Computed values

DFT (r2SCAN) gives SrB2C2 in I4/mcm a ρ$_{calc}$ of 3.73 g/cc, an energy above the convex hull of competing phases of -38 meV/atom and a cohesive energy per atom of 6.26 eV per atom. DFT (r2SCAN) predicts that Cd$_{2}$SeS in Pmc2$_{1}$, #26 has a ρ$_{calc}$ of 5.15 g/cc, an energy above the convex hull of competing phases of 4 meV/atom and a cohesive energy per atom of 2.69 eV per atom. r²SCAN+rVV10 predicts that Rb2LiSb in Cmcm has a ρ$_{calc}$ of 3.22 g/cc, an energy above the convex hull of competing phases of 1 meV/atom and a cohesive energy per atom of 2.12 eV per atom. hybrid DFT (HSE06) predicts that BaNiF$_{4}$ in Cmc2$_{1}$, #36 has a volume per atom of 15 Å^3/atom. In the lab, it shows a volume of 14.59 Å³/atom (296 K, diffraction).